Calculated properties

| formula | symmetry | case | method | result | measured |
|---|---|---|---|---|---|
| BaTiP2 | R-3m | - | PET-MAD-S 1.6 (machine-learned potential) | heat of formation -1.12 eV/atom | - |
| PtSn2Nb2S10 | P-3m1, No. 164 | - | HSE06+D3(BJ) | calculated VBM–CBM gap 0.00 eV | - |
| CsAgPdSe2 | Imm2, No. 44 | - | DFT-LDA | volume 26.2 Å³ per atom | - |
| NbAlF3 | Pm-3m, No. 221 | - | DFT-LDA | heat of formation -1.67 eV/atom | - |
| CaFeNiSi2 | I-4m2 | -1% biaxial strain in the (001) plane | DFT (PBEsol) | volume 14.5 Å³ per atom | - |
| InSb3S2Te4 | Pm, No. 6 | -2% biaxial strain parallel to (001) | r²SCAN+D3(BJ) | strain energy per atom 5.871 meV/atom; avg. in-plane stress (+ = tension) -1.611 GPa | - |
| C12H12Te4 | C2/m, No. 12 | at 4.5 GPa | HSE06+D3 | lattice parameter along the a axis 13.52 Å; cell parameter along the b axis 6.944 Å; c lattice constant 6.655 Å; theoretical density 3.575 g cm⁻³; mean nearest-neighbor separation 1.268 Å | - |
| H3CdSCl3 | Pm, No. 6 | - | rev-vdW-DF2 | volume 18.0 Å³ per atom | - |
| MnSi6 | Cmcm, No. 63 | same cell size and shape as MnAl6 | PBEsol+DMFT | largest lasting magnetic moment of any d shell in the paramagnetic regime 0.959 μB; maximum instantaneous local moment of a d shell 2.162 μB; quasiparticle mass renormalization 1.580 | - |
| CuZrF6 (copper(II) hexafluorozirconate) | P21/c, No. 14 | - | SevenNet-l3i5 (machine-learned potential) | shear sound speed (polycrystalline) 1.901 km s⁻¹; θ_D from elastic constants 255.1 K | - |
| HgCN2 (mercury(II) cyanamide) | P21/c, No. 14 | - | optB88-vdW | harmonic average of the effective mass of holes over crystal directions 1.091 m_e | - |
| Ti4Ir2Si3Ge | Amm2, No. 38 | - | N12 | heat of formation -1.04 eV/atom | - |
| HfNi2Ru4Zn | Amm2, No. 38 | -2.25% biaxial strain parallel to (001) | r²SCAN+rVV10 | density of states within about 0.2 eV of the Fermi energy 0.857 states/eV per atom; strain energy per atom 14.94 meV/atom; avg. in-plane stress (+ = tension) -8.023 GPa | - |
| W2MoSe4Te2 | P3m1, No. 156 | +0.75% biaxial strain parallel to (0001) | HSE06+D3 | lattice parameter along the a axis 3.359 Å; c lattice constant 20.83 Å; theoretical density 8.444 g cm⁻³; mean nearest-neighbor separation 2.581 Å; min. Mo–1NN distance 2.675 Å; first-shell Mo bond distance (max.) 2.675 Å | - |
| Ru3Al2Si | Cmmm | - | optB86b-vdW | density of states within about 0.2 eV of the Fermi energy 0.586 states/eV per atom | - |
| Sc4RhCo2Mg | R-3m | - | DFT (PBEsol) | heat of formation -0.39 eV/atom | - |
| Rb2AuI3Br2 | P-1, No. 2 | - | r2SCAN meta-GGA | volume 41.4 Å³ per atom | - |
| L10 FeNi | P4/mmm, No. 123 | - | DFT-LDA | magnetic moment per atom 1.56 μB/atom | FeNi (alloy, Fm-3m): saturation moment per atom = 1.64 μB (magnetic induction) |
| In3GaTa4O16 | C2, No. 5 | - | DFT (PBEsol) | heat of formation -2.45 eV/atom | - |
| LaNi4Ag | F-43m, No. 216 | same cell size and shape as LaPt4Ag | OFR2 | density of states within about 0.2 eV of the Fermi energy 1.149 states/eV per atom; spin polarisation near the Fermi level -59.33 %; highest spin moment of any atom 0.406 μB | - |
| Cu3TeSe3Br | R3m, No. 160 | - | DFT (PBEsol) | volume 22.8 Å³ per atom | - |
| BaSn3S4 | Cmmm | - | DFT (PBEsol) | B_0 57 GPa | - |
| Li2MnGeSe4 | I-42m | - | DFT (PBEsol) | lowest optical phonon frequency at Γ (imaginary shown as negative) 59.11 1/cm | - |
| UAg2Si2 | I4/mmm, No. 139 | - | TASK | calculated VBM–CBM gap 0.00 eV | - |